DFT results

1. rock-salt YS [Fm3̄m]: PBEsol cell parameter a 5.456 Å, density ρ 4.947 g/cm³, ⟨dNN⟩ 2.728 Å, average bond length from S to its 6 closest atoms 2.728 Å; vs experiment: a = 5.489 Å (powder X-ray diffraction), density 4.92 g/cm³ (cubic)
2. rock-salt SrTe: HSE06@PBE calculated band gap 2.40 eV; vs experiment: smallest direct gap 3.6 eV (optical spectroscopy)
3. Föppl-structure LiO, at 4.5 GPa: PET-MAD-S 1.6+D3(BJ) (machine-learned potential) average volume per atom 7.3 Å³ per atom; vs experiment: LiO (P63/mmc) at ambient pressure: volume 8.37 Å³/atom (diffraction)
4. AlB2-type TaB2 [P6/mmm]: PBEsol phonon resistivity ρph perpendicular to c at room temperature 9.556 μΩ-cm, phonon contribution to the c-axis resistivity at room temperature 9.450 μΩ-cm, dimensionless electron–phonon coupling λel-ph 0.865, electron mean free path λ (300 K) 6.614 nm; vs experiment: resistivity 33 μΩ cm (298 K)
5. orthorhombic MoTa [Cmmm], on the lattice of WMo: LDA mean density of states in a window of roughly ±0.2 eV centred on EF 0.559 states/eV per atom, average band velocity magnitude at EF 8.122 10⁵ m/s
6. CdZn3O4 [Cm]: PBEsol (remark: doubtful: the gap is so narrow that the bands may be inverted) average electron effective mass 0.07 m_e
7. NaCl-type CaTe: HSE06@PBE calculated band gap 2.31 eV; vs experiment: optical gap 4.1 eV
8. layered LiRhO2 [R-3m]: PBE average volume per atom 9.8 Å³ per atom
9. rhombohedral MgGeN₂ [R3̄m]: PBEsol lowest zone-centre optic mode frequency (negative when imaginary) 213.1 1/cm, mean high-frequency relative permittivity 6.226, lattice thermal conductivity at room temperature, averaged over x, y and z 18.56 W m⁻¹ K⁻¹, in-plane (⊥ c) lattice thermal conductivity at room temperature 20.26 W m⁻¹ K⁻¹, c-axis lattice thermal conductivity at room temperature 15.16 W m⁻¹ K⁻¹, isotopically pure lattice thermal conductivity κ_pure at room temperature, averaged over x, y and z 19.52 W m⁻¹ K⁻¹
10. cubic VHf₃N₄ [Pm3̄m]: PBE (remark: not the ground state; doubtful: it includes the strain energy of another functional's geometry) formation energy -1.74 eV per atom
11. tetragonal VLaBN [P4/nmm], on the lattice of LaNiBN: PBEsol ⟨dNN⟩ 1.834 Å, mean V-site bond distance (CN = 4) 2.233 Å
12. InTe-II: PET-OMAD-S (machine-learned potential) polycrystalline shear modulus in the Voigt-Reuss-Hill approximation 17.02 GPa, E_VRH 45.39 GPa, c11 77.66 GPa, c12 29.17 GPa, c44 13.39 GPa, isotropic Poisson ratio (VRH) 0.333
13. B2 IrAl [Pm-3m], -1.5% biaxial strain in the (001) plane, other dimensions held: r2SCAN lowest zone-centre optic mode frequency (negative when imaginary) 314.5 1/cm, phonon resistivity ρph perpendicular to c at room temperature 3.186 μΩ-cm, phonon contribution to the c-axis resistivity at room temperature 3.251 μΩ-cm, electron mean free path λ (300 K) 129.3 nm
14. SnWO4 [I41md]: RPBE calculated band gap 0.00 eV; vs experiment: SnWO4 (β (cubic), P213): band gap 2.7 eV (direct, approximate)
15. wurtzite CdSe: PET-MAD-S 1.6+D3(BJ) (machine-learned potential) lattice thermal conductivity at room temperature, averaged over x, y and z 6.675 W m⁻¹ K⁻¹, in-plane (⊥ c) lattice thermal conductivity at room temperature 6.398 W m⁻¹ K⁻¹, c-axis lattice thermal conductivity at room temperature 7.230 W m⁻¹ K⁻¹, isotopically pure lattice thermal conductivity κ_pure at room temperature, averaged over x, y and z 6.846 W m⁻¹ K⁻¹; vs experiment: thermal conductivity 6.2 W/(m K) (wurtzite, single crystal), thermal conductivity 6.2 W/(m K) (hexagonal, point group 6mm, single crystal, in the basal plane, 293 K), thermal conductivity 6.9 W/(m K) (hexagonal, single crystal, along c, undoped)
16. tetragonal AlGa₂BN₄ [P4̄2m], +0.75% biaxial strain in the (001) plane: PBEsol transverse acoustic velocity vT in polycrystalline form 5.263 km/s, Debye temperature from elastic wave velocities 815.7 K
17. alpha-Sn [Fd3̄m], +3% biaxial strain in the (001) plane: LDA (VWN) mean density of states in a window of roughly ±0.2 eV centred on EF 0.119 states/eV per atom
18. Pd, +1.12% shear strain between [110] and [001]: GFN1-xTB (tight binding) energy relative to the unstrained structure 0.077 meV per atom, shearing stress (τ) 0.221 GPa
19. LiCu2P2 [I4/mmm]: r2SCAN+rVV10 average volume per atom 14.0 Å³ per atom; vs experiment: volume 14.43 Å³/atom (diffraction)
20. trigonal VHf₂N₃ [P3̄m1]: PBEsol (remark: doubtful) density ρ 11.96 g/cm³, ⟨dNN⟩ 2.166 Å, cell parameter a 3.117 Å, c 7.425 Å, mean V-site bond distance (CN = 6) 2.128 Å
21. cubic Mg₂SiSe₄ [Fd3̄m]: PET-OMAD-S+D3(BJ) (machine-learned potential) polycrystalline longitudinal sound velocity 5.097 km/s, transverse acoustic velocity vT in polycrystalline form 2.844 km/s, Debye temperature from elastic wave velocities 340.7 K
22. β-AlLi, at 5 GPa: r2SCAN average volume per atom 14.7 Å³ per atom
23. WNb [Pm-3m]: PBEsol density ρ 13.96 g/cm³, ⟨dNN⟩ 2.775 Å, cell parameter a 3.205 Å, mean Nb-site bond distance (CN = 8) 2.775 Å
24. AlB2-type NbB2 [P6/mmm]: PBE (remark: doubtful) mean density of states in a window of roughly ±0.4 eV centred on EF 0.322 states/eV per atom
25. alpha-Ta₂C, -1.2% biaxial strain in the (0001) plane: r2SCAN (ρλ)_c 20.05 10⁻¹⁶ Ω m², energy relative to the unstrained structure 7.552 meV per atom, average in-plane normal stress (+ tensile, − compressive) -7.407 GPa
26. trigonal GaAlScN₃ [P3m1]: HSE06 calculated Eg (direct) 3.319 eV
27. cubic RhMoNbTi [F4̄3m]: PBE mean density of states in a window of roughly ±0.2 eV centred on EF 0.509 states/eV per atom, average band velocity magnitude at EF 3.368 10⁵ m/s
28. tetragonal InBSb₂ [P4̄m2]: LDA B0 68 GPa
29. hexagonal HfS [P6̄m2], on the lattice of TiS: revTPSS calculated band gap 0.00 eV
30. beta-Mg₂Si, +1.2% uniaxial strain along [111]: rSCAN average volume per atom 21.2 Å³ per atom; vs experiment: unstrained Mg2Si (Fm-3m): volume 21.34 Å³/atom (diffraction)
31. zinc-blende AlAs [F-43m]: PBE+D3(BJ) average volume per atom 22.8 Å³ per atom; vs experiment: volume 22.67 Å³/atom (diffraction)
32. rhombohedral HfSiC₂ [R3m], -1.2% biaxial strain in the (0001) plane: SCAN energy relative to the unstrained structure 4.226 meV per atom, average in-plane normal stress (+ tensile, − compressive) -4.336 GPa